Formation energy: calculated and measured

Magnéli phase V7O13: calculated: HSE06 hybrid DFT -2.624 eV/atom; r2SCAN meta-GGA -2.659 eV/atom; r2SCAN+U+rVV10 -2.491 eV/atom; r2SCAN+U -2.485 eV/atom | lab: -4811.5 kJ/mol, or -2.4934 eV/atom (formation enthalpy, 298 K)
Pt(NH3)2Cl2 (P-1): calculated: r2SCAN+rVV10 -0.585 eV/atom | lab: -467.4 kJ/mol, or -0.4404 eV/atom (formation enthalpy, 298 K, cis isomer)
LiMnO2 (Pmmn): calculated: r2SCAN+rVV10 -2.238 eV/atom; r2SCAN+U+rVV10 -2.167 eV/atom; GGA-PBE -1.862 eV/atom; r2SCAN meta-GGA -2.196 eV/atom; HSE06 hybrid DFT -2.047 eV/atom; PBE0 -2.062 eV/atom; r2SCAN+U -2.167 eV/atom; r2SCANh -2.206 eV/atom | lab: -839.4 kJ/mol, or -2.175 eV/atom (formation enthalpy, powder, 300 K)
α-MnMoO4: calculated: r2SCAN meta-GGA -2.136 eV/atom; GGA-PBEsol -1.819 eV/atom; r2SCAN+D4 -2.173 eV/atom; HSE06 hybrid DFT -2.03 eV/atom; HSEsol -2.051 eV/atom; PBE0 -2.041 eV/atom; RPBE -1.798 eV/atom; rev-vdW-DF2 -1.941 eV/atom | lab: -284.8 kcal/mol, or -2.058 eV/atom (formation enthalpy, 298 K, solution calorimetry); -1190 kJ/mol, or -2.06 eV/atom (formation enthalpy, 298 K, thermochemical tables); -290.7 kcal/mol, or -2.101 eV/atom (formation enthalpy, 298 K); -1191.6 kJ/mol, or -2.0584 eV/atom (formation enthalpy, monoclinic, 298 K)